Calculated properties

Y2Si3N4O3 (#113)
functional: PBE
lattice constant a: 7.639 Å
c: 4.940 Å
theoretical density: 4.218 g/cm3
mean distance to the closest neighbouring atom: 1.805 Å
closest atom–atom distance: 1.657 Å
lab value: a = 7.599, c = 4.911 Å (time-of-flight neutron powder diffraction)

VIr3 intermetallic (#221)
functional: r²SCAN
lattice constant a: 3.810 Å
lab value: a = 3.81 Å (diffraction)

vacancy-ordered double perovskite Cs2SnCl6 (#225)
functional: PBEsol
lattice constant a: 10.35 Å
theoretical density: 3.583 g/cm3
mean distance to the closest neighbouring atom: 2.719 Å
average distance between Cs and its 12 nearest neighbours: 3.660 Å
lab value: a = 10.355 Å (powder, diffraction)

HfSiO4 (Cmmm), Cl substituting for O (next to 2 Si), 6.25% Cl
functional: PBE
lattice constant a: 6.324 Å
length of lattice vector b: 6.866 Å
c: 3.034 Å
relative change in volume per atom: 5.345 %

Ca2Mg4AsBi3 (#156), In on the Mg site (In_Mg) (site 3 of 4), with 8.33% indium
functional: r²SCAN
lattice constant a: 4.682 Å
c: 15.06 Å
average bond length at the dopant site (10 nearest neighbors): 3.268 Å
relative change in volume per atom: 1.039 %

ordered W0.5Mo0.5O3 (#99), N on the O site (N_O) (next to 1 W), with 8.33% nitrogen
functional: PBE
lattice constant a: 5.350 Å
c: 4.050 Å
mean dopant–nearest-neighbour distance: 1.812 Å
relative change in volume per atom: 0.282 %

orthorhombic PdGe
functional: PBE
lattice constant a: 5.870 Å
length of lattice vector b: 3.556 Å
c: 6.340 Å
theoretical density: 8.986 g/cm3
mean distance to the closest neighbouring atom: 2.519 Å
closest atom–atom distance: 2.519 Å
lab value: a = 5.782, b = 3.481, c = 6.259 Å (on the paper's own axes)

Bi3SbSe2Te4 (#8)
functional: PBEsol
lattice constant a: 20.09 Å
length of lattice vector b: 4.275 Å
c: 7.389 Å
angle β between the conventional lattice vectors a and c: 98.21 °

Ti2CuAl3 (Cm)
functional: PBE
lattice constant a: 9.108 Å
length of lattice vector b: 3.838 Å
c: 5.637 Å
angle β between the conventional lattice vectors a and c: 110.6 °

tantalum niobium vanadium nitride (TaNbVN3) (#156), C on the N site (C_N) (next to 3 Ta and 3 V), 1 of 12 replaced
functional: LDA
lattice constant a: 2.866 Å
c: 8.296 Å
average bond length at the dopant site (6 nearest neighbors): 2.141 Å
relative change in volume per atom: 0.408 %

Na2HCl (R-3m), under -0.8% of biaxial strain in the (0001) plane ({111} on the underlying cubic axes)
functional: PBEsol
lattice constant a: 3.692 Å
c: 18.39 Å

γ′-TaCo3, Nb on the Ta site (Nb_Ta), 1 of 8 replaced
functional: PBEsol
lattice constant a: 3.589 Å
average bond length at the dopant site (12 nearest neighbors): 2.537 Å
relative change in volume per atom: -0.020 %

CaIn2 intermetallic (#194), Ga on the In site (Ga_In), 25% Ga doping, -2.4% biaxial strain in the (0001) plane
functional: PBEsol
lattice constant a: 4.742 Å
c: 7.545 Å
average bond length at the dopant site (7 nearest neighbors): 2.954 Å
relative change in volume per atom: -2.316 %

NbMoS2Se2, 2D sheet
functional: PBE
lattice constant a: 3.343 Å
length of lattice vector b: 5.776 Å
mean distance to the closest neighbouring atom: 2.472 Å
thickness t measured between outermost atomic centres: 3.452 Å
average distance between Mo and its 6 nearest neighbours: 2.495 Å

ZrNBr, 2D sheet
functional: PBEsol
lattice constant a: 3.624 Å
thickness t measured between outermost atomic centres: 6.512 Å

ScInN2 (P3m1), C substituting for N (next to 3 In and 1 Sc), 1 in 18
functional: r²SCAN
lattice constant a: 3.565 Å
c: 5.453 Å
average bond length at the dopant site (4 nearest neighbors): 2.188 Å
relative change in volume per atom: 0.482 %